According to HSE, ZnBa2S3 (Pnma, no. 62) has a calculated band gap of 2.94 eV. As measured, ZnBa2S3 (Pnma) has a band gap of 3.18 eV (powder, optical absorption spectrum).